Simulation summary

A neutral Sn-on-Ge antisite (site 5 of 9) in SnGe9Si2 [P3m1] (36-atom cell, from the pure elements) was studied in GGA-PBEsol, where its defect formation energy equals 0.2 eV.

Within PET-OMat-S (machine-learned potential), a Ge atom occupying an As lattice site (Ge_As) (next to 6 Hf and 3 Ru) in Hf2Ru2AsP [P-6] (on 1 of 6 sublattice sites) is found to have a substitution energy of 0.2 eV.

LaScTe3 [P3m1] was studied in PBE+D3(BJ), where its mean electron mass equals 1.73 m_e.

Within PET-MAD-S 1.6 (machine-learned potential), titanium [Cmcm] is found to have a volume of 17 Å³/atom. As measured, Ti (P63/mmc) has a volume of 17.64 Å³/atom (diffraction).

Within HSE06@PBE, a (110)-oriented surface of rock-salt tin monotelluride (film 13.6 angstroms in thickness) is found to have an electron affinity of 3.8 eV. As measured, SnTe (cubic, Fm-3m) has an electron affinity of 4.5 eV (298 K).

Within MACE-MPA-0 (machine-learned potential), TiTaCo2Si2 [Pmn21] (remark: without LO-TO splitting) is found to have a top optical phonon of 432 cm-1.

Within GGA-PBEsol, NbNO [C2/m] is found to have a volume of 13 Å³/atom. As measured, NbNO (P21/c) has a volume of 10.65 Å³/atom (diffraction).

Within GGA-PBEsol, a neutral Al-site vacancy (V_Al) in Al4Sb3P [P-43m] (cell size N_atoms = 32) is found to have a mean outward shift of the defect site's first shell of neighbours of -0.299 Å and a largest shift of a host atom of 0.388 Å.